First-principles data

## Rb3AsSe3 (space group P213)
r2SCAN+rVV10 results
atomic volume: 36.0 Å^3/atom

## D022 TaPt3 (space group I4/mmm)
DFT (r2SCAN) results
atomic volume: 15.6 Å^3/atom
experimental value: TaPt3 (Pmmn): volume 15.39 Å³/atom (diffraction)

## PbSnB2O6 (space group R-3, rhombohedral)
DFT (r2SCAN) results
E_f: -2.15 eV/atom

## PbCd15Ge8Si8P32 (space group P-4, tetragonal)
r2SCANh results
E_f: -0.21 eV/atom

## AlInN2 (space group Pmc21, orthorhombic)
r2SCANh results
theoretical Eg (direct): 2.48 eV
theoretical fundamental gap including spin–orbit effects: 2.48 eV
mass per unit volume: 5.57 g/cm³
E_hull (compound itself excluded from the hull): 40 meV atom⁻¹
experimental value: Al0.5In0.5N (alloy, wurtzite, P63mc): optical gap 2.56 eV (film, sputtered on sapphire, degenerate n-type 10^20-10^21 cm-3, Burstein-Moss shifted)

## Zn(OH)Cl (space group P63mc)
r2SCAN+rVV10 results
electron effective mass m*: 0.35 m0

## Ti7Mg20O26 (space group R3m, rhombohedral)
DFT (r2SCAN) results
theoretical energy gap: 0.41 eV

## Ca3Zn2Ta2SiO12 (space group I41/acd)
hybrid DFT (HSE06) results
theoretical Eg (direct): 5.25 eV

## Mg3ZnSe4 (space group P-43m)
r2SCAN+rVV10 results
mass per unit volume: 3.75 g/cm³
E_hull (compound itself excluded from the hull): 31 meV atom⁻¹
E_coh: 3.52 eV/atom

## GaCu23BiAs6PS32 (space group Cm, monoclinic)
r2SCANh results
E_f: -0.32 eV/atom

## Sr2LiAsSe (space group P63/mmc, hexagonal), neutral selenium vacancy, Se-rich growth conditions
r2SCAN+rVV10 results
formation energy E_f: 5.16 eV

## molybdenum monocarbide (space group Immm, orthorhombic), (001) surface plane, slab: large
DFT (r2SCAN) results
DFT-r2SCAN H2O adsorption energy: -0.23 eV

## Zr4N5 (space group R-3m), (0001) surface
DFT (r2SCAN) results
specific surface energy: 0.70 J m-2

## Sn4Cd4AgRh4Li3 (space group P-43m, cubic), (110) surface plane
RPBE results
remark: on the LiRh2AgCd2Sn2 side of (110), nearest to Rh
RPBE activation energy for H2 dissociation from the gas phase: 0.19 eV

## Ag5F (space group P-3m1, trigonal)
DFT (r2SCAN) results
E_f: -0.42 eV/atom

## Cs2TaVN4 (space group F-43m)
DFT (r2SCAN) results
net spin moment: 0.00 μB per atom